DFT results

Task: estimate the PBEsol result for Ca3S2Se (space group No. 164) (biaxial ε∥ = -1.2%, (10-10) plane).
Answer: energy relative to the unstrained cell 2.684 meV/atom and mean in-plane stress, positive in tension -1.461 GPa

Q: What does HSE06 give for Mg2LaCdP3 (space group P63/mmc)?
A: The elastic Debye temperature is 355.2 K.

Q: What does AM05 give for Ti4WCu3 (space group No. 123)?
A: The net magnetic moment is 0.06 μB per atom.

Q: What does MACE-MPA-0 (machine-learned potential) give for Mg2BeTe3 (space group Cc) (remark: without LO-TO splitting)?
A: The highest zone-center phonon frequency is 455 cm⁻¹.

Task: estimate the SevenNet-l3i5 (machine-learned potential) result for Zr4CN3 (space group No. 65).
Answer: volume 12.5 Å³ per atom

Q: What does PBEsol0 give for chalcopyrite MgSiN2 (space group No. 122) (+4.5% uniaxial deformation along [110])?
A: The calculated band gap is 5.48 eV.
Measurements on unstrained MgSiN2 (wurtzite-type superstructure, orthorhombic, Pna21) find a band gap of 5.6 eV (powder, X-ray absorption and emission spectroscopy).

Q: What does r2SCAN-L give for Na2InScS4 (space group No. 164)?
A: The mean electron effective mass is 0.77 electron masses.

Q: What does r2SCAN give for Ca2MgN2 (space group C2/m) (+1% biaxial strain in the (001) plane, other dimensions held)?
A: The energy relative to the unstrained cell is 1.905 meV/atom and the mean in-plane stress, positive in tension is 1.716 GPa.

Q: What does OFR2 give for β-Mo2N?
A: The volume is 11.9 Å³ per atom.
As measured, it has a volume of 11.76 Å³/atom (diffraction).

Task: estimate the r2SCAN result for LiFeSeS (space group No. 24) (remark: not the ground state; doubtful).
Answer: density of states within about 0.2 eV of the Fermi level 0.670 states/eV per atom

Q: What does rMGGAC give for MgCdHgTe3 (space group No. 44)?
A: The hole mass (harmonic mean over directions) is 0.356 m_e.

Q: What does PBEsol give for anti-CdI2-type Ti2O (-2% uniaxial deformation along [1-100])?
A: The density of states within about 0.2 eV of the Fermi level is 0.364 states/eV per atom, the mean Fermi velocity is 3.741 10⁵ m/s, the energy relative to the unstrained cell is 4.213 meV/atom and the uniaxial stress, positive in tension is -5.670 GPa.